Computed values

Mn6Ge5 (space group C2/m) was studied in DFT (r2SCAN), where its average Bader charge of Mn equals 0.48 e and its average Bader charge of Ge equals -0.58 e.
Within r²SCAN shifted to the HSE06 gap, PbBi6O4(PO4)4 (space group P-1) is found to have an index of refraction at 31° to the b-axis for a wavelength of 589 nm of 2.06, a n(589 nm) at 20° from c of 2.11 and a refractive index at 589 nm in a direction 61° from the a axis of 2.12.
TaFeRhIr (space group I-4m2) was studied in DFT (r2SCAN), where its enthalpy of formation equals -0.49 eV atom⁻¹.
ScRu$_2$Sn (space group No. 123) was studied in DFT (r2SCAN), where its mean ε2 over 800–2500 nm (interband only, no Drude term) equals 10.
Within r²SCAN+rVV10, CoOs(NH3)6(SCN)6 (space group P-1) is found to have a magnitude of m$_s$(Os) with SOC of 0.51 Bohr magnetons.
InNb$_4$Te$_4$Se$_4$ (space group No. 160) was studied in r²SCAN+rVV10, where its VBM-referenced center of mass of the occupied Te 5s partial DOS equals -11.14 eV, its n(Te 5p) per atom summed over filled states equals 4.3, its VBM-referenced center of mass of the occupied Te 5p partial DOS equals -2.66 eV, its n(Se 4p) per atom summed over filled states equals 4.3 and its VBM-referenced center of mass of the occupied Se 4p partial DOS equals -3.25 eV.
Within DFT (r2SCAN), Ce$_2$Ir$_3$Ge$_5$ (space group No. 72) is found to have a magnitude of m$_s$(Ce) with SOC of 0.82 Bohr magnetons.
Ba3Sr4In (space group P4/mmm) was studied in DFT (r2SCAN), where its calculated band-gap energy equals 0.00 eV.
β-lithium orthotantalate was studied in hybrid DFT (HSE06), where its calculated band-gap energy equals 6.24 eV. As measured, Li3TaO4 (C2/c) has a smallest direct gap of 4.85 eV (diffuse reflectance).
perovskite samarium chromite was studied in hybrid DFT (HSE06) (remark: 4f levels left out), where its calculated direct band gap equals 4.49 eV.
Within r²SCAN+U, tetragonal spinel iron chromite is found to have an electron effective mass m$_n$* (density of states) of 1.5 mₑ, a N$_C$ (300 K) of 4.7e+19 per cm³, an energy separation to the next conduction band of the same spin of 0.00 eV, an opposite-spin CB edge relative to the overall CB minimum of 0.18 eV, a hole mass of 6.6 mₑ and a hole DOS mass m$_{dh}$ of 15 mₑ.
Within DFT (r2SCAN), KLiPbO$_3$ (space group No. 11) is found to have a Li quadrupolar coupling constant C$_Q$ (absolute value) of 0.081 MHz, a max. NQR freq. (Li) of 0.041 MHz, a V$_{zz}$ at the Pb nucleus of 23.1 ×10²¹ V/m² and a η$_Q$(Pb) of 0.71.